Formula & Symmetry & System & measured & Functional & Remark & Result \\
\hline
As₂Sb₂SeS₅ & - & two-dimensional structure & - & HSE06@PBE & doubtful & VBM depth below vacuum 5.34 eV \\
ZrTi₃S₄O₄ & Cm, monoclinic & - & - & SevenNet-0+D3(BJ) (machine-learned potential) & doubtful: the cell and its end members may not have kept one structure & mixing energy relative to ZrTi₃O₈ and ZrTi₃S₈ in the Cm structure 89.06 meV per atom \\
HfSn₂S₄Se₂ & - & neutral Sn vacancy (next to 3 S and 3 Se) in a sheet, 27 atoms/cell & - & HSE06 & - & calculated widest band gap in the vicinity of the Fermi level 1.259 eV; calculated electronic gap between occupied and empty levels 1.259 eV \\
Zr₃TiN₂ & Amm2, orthorhombic & (010) surface plane, slab thickness = 7.7 Å & - & PBEsol & - & electronic density of states near the Fermi level (within about 0.2 eV) 0.907 states/eV per atom \\
cadmium telluride & - & Se atom occupying a Te lattice site, 1 out of 16 & - & optB86b-vdW & doubtful: it includes the strain energy of another functional's geometry & energy of substitution -0.31 eV \\
LaY2LuO6 & P3m1 & neutral La-on-Y antisite (4-fold site), 30-atom cell & - & PBE & - & calculated widest band gap in the vicinity of the Fermi level 3.886 eV; calculated electronic gap between occupied and empty levels 3.886 eV \\
hcp Ag & P63/mmc & (11-20) surface, 5.7 Å film & Ag (phase not stated): mean surface energy = 1.12 J/m² (at melting point) & BLYP & doubtful: it includes the strain energy of another functional's geometry & surface energy 0.42 J/m² \\
AuScSSe & P3m1, trigonal & two-dimensional structure, 3-layer stack & - & HSE06 & doubtful: the run may have ended in a false, metastable or unconverged electronic or spin state & calculated band gap 0.21 eV \\
orthorhombic zinc silicon nitride & Pna2₁, orthorhombic & (100) surface plane, slab thickness = 7.9 Å & - & RPBE & - & VBM depth below vacuum 5.45 eV \\
ZrTi₃N₄ & Pm3̄m, cubic & - & - & rev-vdW-DF2 & - & electronic density of states near the Fermi level (within about 0.4 eV) 0.434 states/eV per atom \\
AgTaS₃ & Cmcm, orthorhombic & P atom occupying a S lattice site (4-fold site), doped with 8.33% phosphorus & - & PBE & - & electronic density of states near the Fermi level (within about 0.4 eV) 0.182 states/eV per atom \\
K₂PdAs₂ & Cmcm, orthorhombic & (100) surface plane, slab thickness = 6.6 Å & - & PBE & - & electron affinity 1.32 eV \\
Na₂ZnTaO₄ & P6̄m2, hexagonal & N atom occupying an O lattice site (next to 3 Ta), doped with 6.25% nitrogen & - & PBE & doubtful & electronic density of states near the Fermi level (within about 0.4 eV) 0.127 states/eV per atom \\
yttrium hexaboride & Pm3̄m, cubic & neutral interstitial B, 28-atom supercell, Y-rich conditions & - & SCAN & doubtful: it includes the strain energy of another functional's geometry & E_f 4.38 eV \\
ThAgPO & - & (100)-cut slab, thickness ≈ 8 Å, indices referred to the ordered cell, Zr substituted for the outermost Th & - & PBEsol & doubtful: the gap is so narrow that the bands may be crossed or inverted & calculated min. direct gap 0.250 eV \\
Pb₃Sn₂Se₂Te₃ & Imm2, orthorhombic & (010) surface plane, slab thickness = 12.5 Å & - & WC & - & VBM depth below vacuum 4.19 eV \\
lanthanum lutetium oxide & - & (112̄0)-cut slab, approximately 8 Å thick, indexed in the unit cell of the ordered structure & - & PBE & - & electron affinity 1.38 eV \\
rutile iridium oxide & - & (001) surface plane, slab thickness = 7.9 Å & - & LDA & - & surface energy 3.42 J/m² \\
rhombohedral graphite (C) & R-3m & neutral C vacancy, 32-atom cell & - & rev-vdW-DF2 & doubtful: the moment doesn't fit the electron count, so bands are partly filled on this k-mesh & total magnetic moment per cell 0.791 μ_B; maximum atom-resolved spin moment 0.126 μ_B \\
Pt2Si & I4/mmm & (100) surface, 5.9 Å film & - & PBEsol & - & surface energy 1.79 J/m² \\
lithium bismuthate & R3̄c, rhombohedral & (112̄0) surface plane, slab thickness = 8.1 Å & - & LDA & - & electron affinity 7.25 eV \\
In3Ga3Se2STe3 & - & sheet & - & PBEsol & - & formation enthalpy -0.32 eV/atom \\
2H-CuGaO2 & P63/mmc & under -1% of biaxial strain in the (0001) plane & - & PBE & - & unit-cell parameter a 2.991 Å; lattice parameter c 11.59 Å \\
Ru₂Ni₃PtAl₆ & Cm, monoclinic & - & - & r2SCAN & - & electronic density of states near the Fermi level (within about 0.4 eV) 0.374 states/eV per atom; mixing energy relative to RuNi₂Al₃ and RuPt₂Al₃ in the Cmmm structure 3.814 meV per atom \\
MgCdAl₂Ga₂O₈ & Imm2, orthorhombic & - & - & PBEsol+D3(BJ) & doubtful: it includes the strain energy of another functional's geometry & mixing energy relative to MgCdGa₄O₈ and MgCdAl₄O₈ in the F4̄3m structure 3.127 meV per atom \\
Ag₄GeCS₆ & Cm, monoclinic & - & - & PBE & - & theoretical density 4.042 g/cm^3; ⟨d_NN⟩ 2.134 Å; unit-cell parameter a 7.005 Å; b-axis length 11.81 Å; lattice parameter c 7.047 Å; β angle of the conventional unit cell 93.54 ° \\
PbGe₃ & P3m1, trigonal & - & - & r2SCAN & - & electronic density of states near the Fermi level (within about 0.2 eV) 0.117 states/eV per atom \\
CrTi₃ZrN₅ & I4mm, tetragonal & (110) surface plane, slab thickness = 4.3 Å & - & PBEsol & - & electronic density of states near the Fermi level (within about 0.2 eV) 0.476 states/eV per atom; electron spin polarization in an energy window around E_F -7.96 %; maximum atom-resolved spin moment 1.377 μ_B \\
rutile TiO2 & P42/mnm & (100) surface, 6.9 Å film & TiO2 (P42/mnm): ionisation energy = 8.2 eV ((110) face) & PBEsol & - & VBM depth below vacuum 7.81 eV \\
B2 ruthenium aluminide & Pm3̄m, cubic & - & - & r2SCAN+rVV10 & - & electronic density of states near the Fermi level (within about 0.2 eV) 0.759 states/eV per atom; mean carrier speed at the Fermi energy 5.830 10⁵ m/s \\
yttrium niobate & P2/c, monoclinic & W atom occupying a Nb lattice site, 1 out of 4 & - & RPBE & doubtful: it includes the strain energy of another functional's geometry & energy of substitution 2.88 eV \\
titanium nitride & - & (001) surface plane, slab thickness = 8.4 Å & - & PBEsol & - & electronic density of states near the Fermi level (within about 0.2 eV) 0.549 states/eV per atom \\